At the DFT (PBE) level, a (110)-oriented surface of BeCoNiGe (beryllium cobalt nickel germanide) in F-43m, No. 216 (3.9 Å thick film) (remark: doubtful: it includes the strain energy of another functional's geometry) shows a γ_surf of 1.42 J/m^2. According to DFT-LDA, a neutral missing Sc atom (v_Sc) in ScAlN2 (scandium aluminum nitride) in P-6m2, No. 187 (48-site supercell) (remark: doubtful: the moment doesn't fit the electron count, so bands are partly filled on this k-mesh) has a cell spin magnetic moment of 0.674 Bohr magnetons and a maximum site-projected spin moment of 0.042 Bohr magnetons. Experiment gives ScS (Fm-3m) a formation enthalpy of -413 kJ/mol (powder, 298 K, mass-loss Knudsen effusion). At the DFT (PBE) level, rock-salt scandium monosulphide in Fm-3m, No. 225 (remark: doubtful: it includes the strain energy of another functional's geometry) shows a heat of formation of -1.88 eV/atom. According to DFT (PBE), CuZnS2 in P3m1 has a lowest zone-centre optic mode frequency (negative when imaginary) of 63.28 cm-1. According to DFT (PBE), a (110)-oriented surface of Ru2Co3Si5 (ruthenium cobalt silicide) in P4/mmm, No. 123 (6.1 Å thick film) (remark: doubtful) has a N(E) within ~0.2 eV of E_F of 0.439 states/eV per atom. At the DFT (PBEsol) level, monoclinic tricobalt tetraselenide(001) surface (10.6 Å thick film) shows a N(E) within ~0.2 eV of E_F of 0.908 states/eV per atom and a maximum site-projected spin moment of 0.000 Bohr magnetons. According to DFT (PBEsol), Na3Li3Cl4I2 in P2/m, No. 10 has a shortest interatomic contact of 2.609 angstrom. At the DFT (PBEsol) level, intermetallic MnFe(110) surface in P4/mmm, No. 123 (3.4 Å thick film) (remark: doubtful) shows a γ_surf of 3.72 J/m^2. According to r2SCAN+D3(BJ), a sheet of SiS2 in P42/nmc (3 layers) has a theoretical smallest valence-to-conduction band gap at the same k-point of 2.415 eV. According to r2SCAN meta-GGA, Cd2PI(11-20) surface in P3m1, No. 156 (6.5 Å thick film) has a VBM depth below vacuum of 5.49 eV. According to WC, a (001) film of AuAl (about 12 Å thick, with Sn for the outermost Al) has a workfunction of 4.32 eV. According to DFT (PBEsol), wurtzite SiGe(10-10) surface in P63mc, No. 186 (13.5 Å thick hydrogen-passivated film) has a theoretical smallest valence-to-conduction band gap at the same k-point of 0.617 eV. At the PET-OMAD-S (machine-learned potential) level, intermetallic Na8MgIn3Pb4 in P-6m2, No. 187 shows a shear modulus (VRH average) of 8.41 GPa, a VRH-averaged elastic modulus E of 22.10 GPa, a maximum phonon frequency at Γ (simulation cell) of 193.8 cm-1, a Poisson's ratio (Voigt–Reuss–Hill average) of 0.313, a longitudinal sound velocity v_l (polycrystalline) of 2.526 km/s and a transverse elastic wave velocity in the polycrystal of 1.317 km/s. At the DFT (PBE) level, BaZnOSe in Pm, No. 6 shows an average Zn nearest-neighbor distance of 1.960 angstrom. At the r2SCAN meta-GGA level, a S atom occupying a P lattice site (S_P) (site 1 of 4) in Al5P4As in R3m, No. 160 (1-in-12 replacement) (remark: doubtful) shows a cell spin magnetic moment of 0.111 Bohr magnetons and a maximum site-projected spin moment of 0.010 Bohr magnetons. When undoped In2O3 (Ia-3) is measured, the band gap is 2.8 eV (indirect). At the rev-vdW-DF2 level, a Sn atom occupying an In lattice site (Sn_In) (site 1 of 2) in indium sesquioxide in Pbca, No. 61 (1-in-16 replacement) shows a theoretical largest spacing between adjacent energy levels near the Fermi level of 0.550 eV and a theoretical electronic gap between occupied and empty levels of 0.000 eV. According to DFT (PBE), intermetallic PdAu(11-20) surface in R-3m, No. 166 (7.1 Å thick film) has a N(E) within ~0.2 eV of E_F of 0.668 states/eV per atom. According to DFT (PBE), the (11-20) surface of HfZrSe4 in R-3m (5.0 Å film) has a N(E) within ~0.2 eV of E_F of 0.147 states/eV per atom. At the r2SCAN+D3(BJ) level, KRbSn2O3 (potassium rubidium tin oxide) in R-3m, No. 166 shows a hole conductivity effective mass (directional harmonic mean) of 0.195 m_0. According to DFT (PBEsol), Sc6InSnC2 (scandium indium tin carbide) in Fm-3m, No. 225 (remark: doubtful: it includes the strain energy of another functional's geometry) has a heat of formation of -0.80 eV/atom. According to r2SCAN+rVV10, a two-dimensional (2D) nanosheet of Sn2SSe in P21/m, No. 11 (1L) has a theoretical smallest valence-to-conduction band gap at the same k-point of 1.322 eV. As measured, TiB (Pnma) has a volume of 10.67 Å³/atom (diffraction). According to DFT-LDA, TiB in Pnma has a V/N of 10.2 Å³/atom. According to DFT-LDA, the (100) surface of FeNiB2 in Pmn21 (7.7 Å film) (remark: doubtful: it includes the strain energy of another functional's geometry) has a γ_surf of 3.66 J/m^2. At the DFT (PBEsol) level, a neutral missing Sr atom (v_Sr) in Sr2HfTiO6 (strontium hafnium titanium oxide) in I4/m, No. 87 (relative to the pure elements, supercell of 40 atoms) shows a formation enthalpy of 8.86 eV. At the DFT (PBE) level, a F atom occupying an O lattice site (F_O) (site 3 of 4) in monoclinic caesium hydrogen sulfate (1-in-16 replacement) (remark: doubtful) shows a maximum site-projected spin moment of 0.097 Bohr magnetons. At the HSE06@PBE level, a neutral In-on-Ga antisite (In_Ga) (site 2 of 2) in InGa2P3 (indium gallium phosphide) in P63mc, No. 186 (36-site supercell) shows a theoretical largest spacing between adjacent energy levels near the Fermi level of 1.676 eV and a theoretical electronic gap between occupied and empty levels of 1.676 eV. At the DFT (PBE) level, the (001) surface of Pt2Mo-type VNi2 in Immm (3.8 Å film) (remark: doubtful: it includes the strain energy of another functional's geometry) shows a γ_surf of 2.66 J/m^2. At the revPBE level, a (010)-oriented surface of YSc2N3 (yttrium scandium nitride) in Immm, No. 71 (7.0 Å thick film) shows an E_vac − E_CBM of 2.67 eV. At the DFT (PBE) level, KInSe2 (potassium indium selenide) in I-42d, No. 122 shows a calculated density of 3.757 g/cm3, a mean NN distance of 2.792 angstrom, an a of 7.565 angstrom, a unit cell dimension c of 9.636 angstrom and a K–neighbour distance averaged over the 4 closest atoms of 3.300 angstrom. At the DFT (PBE) level, a (11-20)-oriented surface of GaAl4Sb5 (gallium aluminum antimonide) in R3m, No. 160 (8.8 Å thick film) shows a VBM depth below vacuum of 4.79 eV. According to DFT (PBE), a Nb atom occupying a W lattice site (Nb_W) in HfWN2 (hafnium tungsten nitride) in P-6m2, No. 187 (11.1% Nb doping) has an a of 2.952 angstrom, a unit cell dimension c of 5.905 angstrom, an average nearest-neighbor distance at the 6-coordinate dopant site of 2.196 angstrom and a change in cell volume per atom of 0.283 %. At the DFT (PBEsol) level, Heusler FeCo2Si(110) surface (3.9 Å thick film) shows a mean NN distance of 2.356 angstrom, a slab thickness between the outermost nuclei of 2.165 angstrom and a shortest interatomic contact of 2.353 angstrom.